DFT results

With r2SCAN, we obtain for Ga5PAs4 (space group I-4m2) a lowest optical-branch frequency at the BZ center (negative for an imaginary mode) of 65.02 cm^-1.
With PBEsol, we obtain for Pd<sub>8</sub>NbHf<sub>3</sub> (space group #12) (with the lattice vectors of NbV<sub>3</sub>Pd<sub>8</sub>) (remark: without LO-TO splitting) a highest optical phonon frequency at Γ of 270 cm^-1.
With DD-RSH-CAM, we obtain for SrMg<sub>2</sub>SbBi (space group #156) (with the lattice vectors of BaMg<sub>2</sub>SbBi) a theoretical electronic band gap of 1.27 eV.
With PET-OMat-S (machine-learned potential), we obtain for monoclinic Hf₄NbWAl₆ (space group C2/m) a bulk modulus B<sub>0</sub> of 122 GPa.
With HISS+SOC, we obtain for Li<sub>6</sub>As<sub>2</sub>O<sub>6</sub>SeS (space group #146) a theoretical E<sub>g</sub>^dir of 3.955 eV.
Calculations on C15 Co<sub>2</sub>La (space group #227) with PBEsol yield a ΔH<sub>f</sub> of -0.06 eV per atom.
Calculations on Cd<sub>4</sub>SSe<sub>2</sub>Te (space group #38) with rev-vdW-DF2 (remark: doubtful: the gap is so narrow that the bands may be crossed or inverted) yield a theoretical electronic band gap of 0.05 eV.
Calculations on Ga<sub>2</sub>Pt<sub>2</sub>LaSr (space group #164) with HSE06 (remark: without LO-TO splitting) yield a highest optical phonon frequency at Γ of 187 cm^-1.
With r2SCAN, we obtain for Cu<sub>3</sub>ScY<sub>2</sub> (space group #123) a ΔH<sub>f</sub> of -0.25 eV per atom.
With HSE06, we obtain for Ni<sub>2</sub>Mo<sub>3</sub>V<sub>3</sub> (space group #155) (remark: doubtful: the cell isn't fully relaxed) a volume per atom of 13.4 Å^3/atom.
With PBEsol+D3(BJ), we obtain for BiSeBr (space group P21/m) (+3.38% shear strain between [010] and [100]) a theoretical E<sub>g</sub>^dir of 1.155 eV. In experiments on BiSeBr (Pnma), the smallest direct gap is 1.54 eV (film, room-temperature photoluminescence peak).
Calculations on GaCuSeS (space group #9) with LDA yield a volume per atom of 19.4 Å^3/atom.
With PET-OMat-S (machine-learned potential), we obtain for Cd<sub>4</sub>MgS<sub>3</sub>Te<sub>2</sub> (space group #119) a G<sub>VRH</sub> of 15.42 GPa, a VRH Young's modulus of 41.44 GPa, an elastic modulus C<sub>11</sub> of 71.09 GPa, an elastic modulus C<sub>12</sub> of 24.48 GPa, an elastic modulus C<sub>13</sub> of 37.83 GPa and an elastic modulus C<sub>33</sub> of 55.22 GPa.
Calculations on Rb2AuH5 (space group I4mm) (+3.6% biaxial strain in the (001) plane) with PBEsol+D3(BJ) yield a strain energy of 2.699 meV/atom and a mean in-plane normal stress in the tension-positive convention of 0.750 GPa.
With PET-OMAD-S (machine-learned potential), we obtain for Ga<sub>2</sub>LuGe<sub>2</sub> (space group #139) a lowest optical-branch frequency at the BZ center (negative for an imaginary mode) of -71.27 cm^-1.
Calculations on Cd<sub>4</sub>MgS<sub>2</sub>Te<sub>3</sub> (space group #160) with r2SCAN yield an average electron effective mass of 0.13 m_0.
With WC, we obtain for zinc-blende aluminium arsenide (space group #216) (applied [001]–[110] shear of +2.4%) a strain energy of 2.111 meV/atom and a σ<sub>shear</sub> of 1.230 GPa.
Calculations on Ni4AuIn3 (space group P4/mmm) with PBEsol yield a lowest optical-branch frequency at the BZ center (negative for an imaginary mode) of 42.09 cm^-1.
Calculations on GaAgFr<sub>2</sub>F<sub>6</sub> (space group #225) (-1.5% (111) biaxial strain) with HSE03 (remark: without LO-TO splitting) yield a highest optical phonon frequency at Γ of 502 cm^-1.
Calculations on CuFe<sub>2</sub>MnN (space group #123) with MACE-MPA-0 (machine-learned potential) (remark: without LO-TO splitting) yield a highest optical phonon frequency at Γ of 604 cm^-1.
With HSEsol, we obtain for Ca3CoC4 (space group C2/m) a volume per atom of 14.9 Å^3/atom.
Calculations on magnesium carbodiimide (space group #166) with PET-MAD-S 1.6 (machine-learned potential) yield a volume per atom of 7.3 Å^3/atom.
Calculations on dilithium peroxide (space group #12) (at 3 GPa) with PBEsol yield a distance from Li to its farthest first-shell neighbor of 2.015 angstrom and a ΔV/V<sub>0</sub> of -3.824 %.
With PET-MAD-S 1.6 (machine-learned potential), we obtain for MoVSi<sub>3</sub>Ge (space group #8) (+3% (100) biaxial strain) a lowest optical-branch frequency at the BZ center (negative for an imaginary mode) of 160.0 cm^-1.
With PBEsol, we obtain for fluorite thorium oxide (at 3 GPa) (remark: without LO-TO splitting) a highest optical phonon frequency at Γ of 460 cm^-1. Experimentally, ThO2 (Fm-3m) has a highest zone-centre phonon of 466 cm⁻¹ (by Raman spectroscopy, on a single crystal).
With LDA, we obtain for CdMg<sub>2</sub>TeSe<sub>2</sub> (space group #9) a theoretical electronic band gap of 1.76 eV.
Calculations on Ba2MgF6 (space group I4/mmm) (+1.5% biaxial strain in the (001) plane, other dimensions held) with HSE06+BSE (remark: doubtful: the reference from which the result counts may be unsound) yield an E<sub>b</sub> (lowest direct exciton) of 1.126 eV.
Calculations on PtCoH<sub>6</sub> (space group #148) with PBEsol yield a bulk modulus B<sub>0</sub> of 70 GPa.
With HSE06, we obtain for AgPd<sub>2</sub>W (space group #123) (-0.75% (001) biaxial strain) (remark: without LO-TO splitting) a highest optical phonon frequency at Γ of 216 cm^-1.
Calculations on Sn<sub>2</sub>Hg<sub>2</sub>Sr (space group #139) with HSE06 yield a ΔH<sub>f</sub> of -0.34 eV per atom.
Calculations on Pd<sub>5</sub>PtGeSi<sub>2</sub> (space group #38) with MACE-MPA-0 (machine-learned potential) (remark: without LO-TO splitting) yield a highest optical phonon frequency at Γ of 372 cm^-1.
Calculations on ScAlTa2O8 (space group P2/m) with MACE-MPA-0 (machine-learned potential) yield a G<sub>VRH</sub> of 102.0 GPa, a VRH Young's modulus of 261.8 GPa, a Poisson's ratio (Voigt–Reuss–Hill average) of 0.283, a longitudinal sound speed in the polycrystalline material of 7.019 km/s, a transverse sound velocity v<sub>t</sub> of the polycrystalline aggregate of 3.863 km/s and a Debye temperature derived from elastic moduli of 570.1 K.